Computed values

| Formula | Symmetry | Theory | Result | measured |
|---|---|---|---|---|
| NiSc2HfO6 | R3 | r²SCAN+U | calculated least direct gap 4.48 eV | - |
| BaSrCa4Ru8Si8 | Amm2 | r2SCAN | density 5.36 g/cm³; energy above competing phases 17 meV/atom; cohesive energy 5.25 eV/atom; states at Fermi level 0.30 per eV per atom | - |
| Cs2SrF4 (101) | Cmce | r²SCAN+rVV10 | surface energy 0.35 J/m² | - |
| BP | P42/mnm | r2SCAN | volume 12.3 Å³ per atom | BP (F-43m): volume 11.68 Å³/atom (diffraction) |